Computed values

## CaSn(CO₃)₂ [Pbca]
DFT (r2SCAN) results
formation enthalpy: -1.90 eV/atom

## Co₄GeSi [Pmn2₁]
DFT (r2SCAN) results
formation enthalpy: -0.14 eV/atom

## ZnInAlAs₂Te [Cm], light: sun, lifetime: 1, gap: HSE06, bands: semilocal
a photovoltaic cell's simulation (drift-diffusion, with HSE06's gap and AMSET on r2SCAN's bands) results
solar cell efficiency: 18.9 %
PV cell open circuit voltage under solar irradiation: 0.93 V
I_sc per watt of incident sunlight: 251 mA/W
fill factor under solar illumination: 81 %

## PbFCl-type praseodymium oxide chloride
r2SCAN+rVV10 results
mean atomic volume: 18.8 Å³ per atom
lab value: volume = 18.63 Å³/atom (diffraction)

## Nb5Co3 [P4/mmm]
DFT (r2SCAN) results
shear modulus: 44 GPa
Young's modulus (Y): 121 GPa

## MnFe2IrO6 [P-1]
r2SCAN+U results
total magnetic moment per atom: 0.00 μ_B/atom

## rutile-type iron dioxide
DFT (r2SCAN) results
theoretical density: 4.94 g/cm³
energy relative to the most stable decomposition products: -11 meV/atom
cohesive energy per atom: 4.87 eV/atom

## YZn₂MoO₆ [Pc]
DFT (r2SCAN) results
mean atomic volume: 12.1 Å³ per atom

## CsGeI3 [R3m]
AFQMC on the volume (against r2SCAN) results
relative change in cell volume on going from DFT to auxiliary-field QMC: -3.4 %

## Fe6CoPt [P4/mmm]
DFT (r2SCAN) results
theoretical density: 10.01 g/cm³
energy relative to the most stable decomposition products: 15 meV/atom
cohesive energy per atom: 4.96 eV/atom
total density of states (TDOS) at E_F: 0.39 per eV per atom

## Ta₂OsSi [I-4], spin polarisation off
DFT (r2SCAN) results
theoretical density: 15.37 g/cm³
cohesive energy per atom: 7.68 eV/atom
total density of states (TDOS) at E_F: 0.407 per eV per atom

## Sr₂C₃ [C2/m]
r2SCAN+rVV10 results
theoretical density: 4.08 g/cm³
energy relative to the most stable decomposition products: -68 meV/atom
cohesive energy per atom: 5.60 eV/atom

## Fe8AsS7 [P4mm]
derived from a Pourbaix diagram (r2SCAN, with tabulated energies of ions and oxides) results
max. ΔG_pbx per Fe atom (pH 0, −0.2 to 0.2 V): 1.03 eV

## MnNi2Bi [C2/m]
r2SCAN+rVV10 results
theoretical density: 9.03 g/cm³
energy relative to the most stable decomposition products: 62 meV/atom
cohesive energy per atom: 4.07 eV/atom
total density of states (TDOS) at E_F: 0.45 per eV per atom

## Co₄Fe₈V₃O₁₈(PO₄)₃ [C2]
r2SCAN+U results
bulk elastic modulus: 132 GPa

## CuWO₄ (copper(II) tungstate) [C2/c]
r2SCAN+U results
theoretical density: 4.59 g/cm³
energy relative to the most stable decomposition products: 105 meV/atom
lab value: CuWO4 (P-1): density = 7.5 g/cm³ (298 K)

## MgIn₂As₂ [R-3m]
r2SCAN+rVV10 results
theoretical density: 5.46 g/cm³
energy relative to the most stable decomposition products: 56 meV/atom
cohesive energy per atom: 3.04 eV/atom
total density of states (TDOS) at E_F: 0.07 per eV per atom

## HgGe2Bi2 [P-3m1]
r2SCAN+rVV10 results
mean atomic volume: 28.5 Å³ per atom

## Rb₂KZrTeBrF₄ [I4mm]
DFT (r2SCAN) results
bulk elastic modulus: 19 GPa

## NaY₃FeOs₃O₁₄ [R-3m]
r2SCAN+U results
theoretical density: 7.19 g/cm³
energy relative to the most stable decomposition products: -14 meV/atom

## Sc₉Ti₁₆N₃₀ [C2/m]
DFT (r2SCAN) results
mean atomic volume: 10.9 Å³ per atom

## Ta2NbO8 [P-1]
DFT (r2SCAN) results
mean atomic volume: 13.3 Å³ per atom

## LaTaTcO6 [P1]
hybrid DFT (HSE06) results
calculated energy gap: 1.85 eV

## SrAlO₂F [P3]
DFT (r2SCAN) results
formation enthalpy: -3.46 eV/atom

## CrVF8 [P21/c]
r2SCAN+U results
formation enthalpy: -2.88 eV/atom

## Cs₄(CN)Br₃ [Aem2]
DFT (r2SCAN) results
formation enthalpy: -1.47 eV/atom

## Au₂O₃Se₃S [P1]
r2SCAN+rVV10 results
theoretical density: 6.48 g/cm³
energy relative to the most stable decomposition products: 28 meV/atom
cohesive energy per atom: 3.57 eV/atom

## LiTaNb2N4 [Pbcn], (001) surface
DFT (r2SCAN) results
specific surface energy: 2.33 J m-2

## Nb₃N₂ [Immm]
DFT (r2SCAN) results
formation enthalpy: -1.07 eV/atom

## rock-salt CrN [Fm-3m], (100) surface
DFT (r2SCAN) results
work function φ: 3.57 eV

## Li₄Hg₂O₃ [C2/m]
DFT (r2SCAN) results
mean atomic volume: 13.3 Å³ per atom

## MgAl2SiN4 [Pc], (110) surface
DFT (r2SCAN) results
remark: may be polar
specific surface energy: 2.24 J m-2